Computed values

Ga2TaAsO8 in #65
functional: HSE06 hybrid DFT
calculated bandgap: 2.90 eV

calcium selenogallate (CaGa2Se4) in #111
functional: HSE06 hybrid DFT
calculated bandgap: 1.94 eV

Zn2GaAl2 in #139
functional: HSE06 hybrid DFT
calculated bandgap: 0.00 eV

TiAg in #51, -1.2% biaxial strain in the (010) plane
functional: DFT-LDA
calculated bandgap: 0.00 eV

LaPtAl4Ge2 in #166
functional: HSE12
calculated bandgap: 0.00 eV

Ag2ZnTiTe4 in #82
functional: BEEF-vdW
calculated bandgap: 0.52 eV

In3TeS2 in C2/m
functional: r2SCAN+rVV10
calculated bandgap: 1.09 eV

RbIBr2 in R-3m, on the lattice of CsIBr2
functional: HSEsol
calculated bandgap: 2.84 eV

roquesite (copper indium sulfide)
functional: HSE06 hybrid DFT
calculated bandgap: 1.29 eV
lab value: band gap = 1.55 eV (chalcopyrite, single crystal, optical absorption)

FePtNi2 in #123
functional: DFT (PBEsol)
calculated bandgap: 0.00 eV

CsYIn2Br3Cl3 in #1
functional: HSE06 hybrid DFT
calculated bandgap: 4.22 eV

Ba3La in #65, on the lattice of Ba3Sr
functional: HSE06 hybrid DFT
calculated bandgap: 0.00 eV

ScRu3C in #221
functional: LAK
calculated bandgap: 0.00 eV

CdSnS2 in #12
functional: M06-HF
calculated bandgap: 3.81 eV

WSe2O in #123
functional: HSE06 hybrid DFT
calculated bandgap: 0.00 eV

Ta3Pd in #223
functional: MS2
calculated bandgap: 0.00 eV